C18H17Cl2NO5 (P1): theory against experiment

Volume. Calculations give 10.06 Å³/atom with r2SCAN+rVV10. Experiment gives 10.88 Å³/atom (296 K, diffraction).